Computed values

1. calcite-type ScBO3: r²SCAN mean atomic volume 10.0 Å³/atom; vs experiment: volume 9.93 Å³/atom (diffraction)
2. YSc2Rh4Al [P4/mmm, tetragonal]: r²SCAN mean atomic volume 16.5 Å³/atom
3. Pt5HgZn4 [Cmcm, orthorhombic]: r²SCAN mean atomic volume 15.0 Å³/atom
4. Ag2ZnSiTe4 [I-42m, tetragonal]: r²SCAN mean atomic volume 29.9 Å³/atom
5. TaNb2Te [P4/nmm, tetragonal]: r2SCAN+rVV10 mean atomic volume 20.7 Å³/atom
6. MnFeAl2 [Pmmm, orthorhombic]: r²SCAN mean atomic volume 13.2 Å³/atom
7. Ga4Te3Se3 [P1, triclinic]: r2SCAN+rVV10 mean atomic volume 28.1 Å³/atom
8. Zr2Nb2C3Cl2 [P-3m1, trigonal]: r2SCAN+rVV10 mean atomic volume 14.8 Å³/atom
9. Mg2Ga [Pnnm]: r²SCAN mean atomic volume 19.9 Å³/atom; vs experiment: Mg2Ga (P-62c): volume 20.15 Å³/atom (diffraction)
10. Tl2PdSe2 [Pbam, orthorhombic]: HSE mean atomic volume 26.5 Å³/atom
11. MgCd4Ge2Te4Se3 [P3m1, trigonal]: r2SCAN+rVV10 mean atomic volume 29.3 Å³/atom
12. InGaSe3 [Cc, monoclinic]: r2SCAN+rVV10 mean atomic volume 27.0 Å³/atom
13. PbBi2Si3O9(TeO3) [P213, cubic]: r²SCAN mean atomic volume 14.3 Å³/atom
14. BF3 [Cmcm]: HSE06+D3 mean atomic volume 15.2 Å³/atom; vs experiment: BF3 (P-1): volume 14.54 Å³/atom (diffraction)
15. FeNi3B2 [Fmm2, orthorhombic]: revTPSS mean atomic volume 8.6 Å³/atom
16. Ba4Pt3Si16P4 [P-43n, cubic]: r²SCAN mean atomic volume 20.3 Å³/atom
17. NaScSe [P4/nmm, tetragonal]: r2SCAN+rVV10 mean atomic volume 26.6 Å³/atom
18. Mo2CF2 [P-3m1, trigonal]: r2SCAN+D4 mean atomic volume 11.9 Å³/atom
19. Y3C4I2 [C2/m, monoclinic]: r2SCAN+D4 mean atomic volume 21.1 Å³/atom
20. Hf3Ti2SiO12 [I41/a]: r²SCAN mean atomic volume 10.3 Å³/atom
21. NbMo2C2 [Cmcm, orthorhombic]: GGA-PBEsol mean atomic volume 11.5 Å³/atom
22. Co5CdIn10 [P2/m]: r²SCAN mean atomic volume 19.7 Å³/atom
23. Ba3SiO [P63/m, hexagonal]: r²SCAN mean atomic volume 30.9 Å³/atom
24. Ba2InTaO6 [Fm-3m]: HSE mean atomic volume 14.2 Å³/atom
25. Lu2TeS2 [Immm, orthorhombic]: r2SCAN+rVV10 mean atomic volume 27.7 Å³/atom
26. TlHg3Cd3SnAs3Se12 [P1]: r2SCAN+rVV10 mean atomic volume 29.0 Å³/atom
27. La4Zn2O [I4/mmm, tetragonal]: r²SCAN mean atomic volume 27.0 Å³/atom
28. MnRuSn [F-43m]: r²SCAN mean atomic volume 19.0 Å³/atom
29. Cs3NaPd2C4 [Cm, monoclinic]: r²SCAN mean atomic volume 27.2 Å³/atom
30. ZnTi4N5 [I4/m, tetragonal]: r²SCAN mean atomic volume 9.6 Å³/atom
31. Os11IrSi12 [P1, triclinic]: r²SCAN mean atomic volume 13.5 Å³/atom
32. PdPt3Th2Se8 [P-1]: r2SCAN+rVV10 mean atomic volume 22.8 Å³/atom